DFT results

Li3CrB2O6 in P21/c by PBE+U -> volume 9.3 Å³ per atom
antimony sesquioxide in #56 by GGA-PBEsol -> volume 16.5 Å³ per atom [measured: volume 16.50 Å³/atom (diffraction)]
Pt<sub>2</sub>Re<sub>2</sub>SeTe<sub>7</sub> in #156 by rVV10 -> volume 26.5 Å³ per atom
diniobium pentoxide in #139 by RPBE -> volume 19.5 Å³ per atom [measured: Nb2O5 (C2/c): volume 11.91 Å³/atom (diffraction)]
YScSi<sub>2</sub>O<sub>7</sub> in #15, C2 order with 33% unlike pairs by MACE-MPA-0 (machine-learned potential) -> volume 12.7 Å³ per atom
NaVS<sub>2</sub> in #164 by AM05 -> volume 17.7 Å³ per atom [measured: NaVS2 (R3m): volume 16.98 Å³/atom (diffraction)]
thorium ditelluride in #62 by SevenNet-0 (machine-learned potential) -> volume 31.3 Å³ per atom
SnRuSr$_{2}$O$_{6}$ in P4/mmm, at 2 GPa by GGA-PBE (remark: not the ground state) -> volume 13.0 Å³ per atom